First-principles data

GaInN2 (P4/mmm), on the lattice of InScN2; PBEsol; isotropic shear modulus μ (Hill approximation): 88.26 GPa; Young's modulus E in the Hill approximation: 218.6 GPa; stiffness matrix element C11: 297.0 GPa; stiffness matrix element C12: 25.32 GPa; stiffness matrix element C13: 105.9 GPa; stiffness matrix element C33: 188.8 GPa
PdSi (palladium monosilicide) (Pm-3m); LDA; average volume per atom: 13.6 Å3/atom; vs observed: PdSi (Pnma): volume = 14.65 Å³/atom (diffraction)
Au4MnO4 (I-42m), -1.5% uniaxial strain along [001]; PBE; average volume per atom: 16.3 Å3/atom
Bi4SSe2Te3 (Pm); HSE06@PBE; calculated band gap: 0.91 eV
GaInSb2 (P3m1); PBEsol; average volume per atom: 31.6 Å3/atom
HfO6Sr2Ti (Amm2); rVV10; formation energy: -3.44 eV per atom
PtAsF, sheet, +3% uniaxial strain in its plane, at right angles to a shortest lattice vector, other dimensions held; LDA (remark: doubtful); electron affinity (EA): 4.49 eV
AgCo2Ni (P3m1); PBEsol; lattice constant a: 2.575 Å; c-axis lattice parameter: 16.84 Å; mass density: 9.769 g/cm3; average nearest-neighbor distance: 2.467 Å; shortest Ag–neighbor distance in the first coordination shell: 2.575 Å; maximum distance from Ag to its first-shell neighbors: 2.744 Å
WO3 (tungstic oxide) (P-42_1m), +2.4% biaxial strain in the (001) plane, other dimensions held; BLYP (remark: doubtful); harmonic average of the effective mass of holes over crystal directions: 1.822 m0
BaBiO2Cl (Cmcm), +2% biaxial strain in the (001) plane, other dimensions held; PET-OMat-S (machine-learned potential) (remark: without LO-TO splitting); highest optical phonon frequency at Γ: 536 cm-1
NbAs (P63/mmc); PBE; (ρλ)_ab: 25.49 10⁻¹⁶ Ω m²; c-axis resistivity–mean free path product: 23.74 10⁻¹⁶ Ω m²
GeN8Si5 (Pm), -2.25% uniaxial strain along [001]; PBE; average volume per atom: 10.8 Å3/atom
O5TiW (Amm2), +3% biaxial strain in the (010) plane, other dimensions held; PBE (remark: doubtful: the cell's symmetry or starting geometry may have kept it from a lower structure); calculated band gap: 0.00 eV
HfO8Ti3 (P2); GW (G0W0 from PBEsol); calculated minimum direct band gap: 4.500 eV
Cd4GeS6 (cadmium thiogermanate) (Cc); PBEsol; mass density: 4.699 g/cm3; average nearest-neighbor distance: 2.381 Å; lattice constant a: 12.30 Å; b: 7.086 Å; c-axis lattice parameter: 12.34 Å; β (conventional cell): 110.1 degrees; vs observed: density = 4.57 g/cm³ (monoclinic), a = 12.326, b = 7.088, c = 12.365 Å (293 K, X-ray diffraction, on the paper's own axes)
CrMoS4 (P-6m2), +2.4% biaxial strain in the (0001) plane; PBE+D3(BJ) (remark: without LO-TO splitting); highest optical phonon frequency at Γ: 484 cm-1
YFeO3 (YFO) (R-3); PBE; mass density: 5.568 g/cm3; average nearest-neighbor distance: 2.047 Å; lattice constant a: 5.515 Å; c-axis lattice parameter: 13.09 Å; average of the 6 shortest interatomic distances from the Fe site: 2.006 Å; vs observed: YFeO3 (perovskite, Pnma): density = 5.667 g/cm³ (from unit-cell volume)
Ba2AlTaO6 (barium aluminum tantalate) (Fm-3m); PBE; formation energy: -2.96 eV per atom
SrCoOTe (Cmcm); PBEsol (remark: without LO-TO splitting); highest optical phonon frequency at Γ: 597 cm-1
Cl6SiZn (P-3); HSE06; calculated band gap: 2.97 eV
AlGaInP3 (Imm2); r2SCAN; harmonic average of the effective mass of holes over crystal directions: 0.265 m0
ScP (scandium monophosphide) (P6_3mc), on the lattice of InP; MACE-MPA-0 (machine-learned potential); stiffness matrix element C44: 18.09 GPa
AlN (aluminium nitride) (P-6m2); optB88-vdW; lowest zone-center optical phonon frequency (negative if imaginary): -209.6 cm-1
half-Heusler PdSbSc, +1.5% biaxial strain in the (110) plane; HSEsol; calculated band gap: 0.34 eV; vs observed: unstrained PdSbSc (F-43m): band gap = 0.23 eV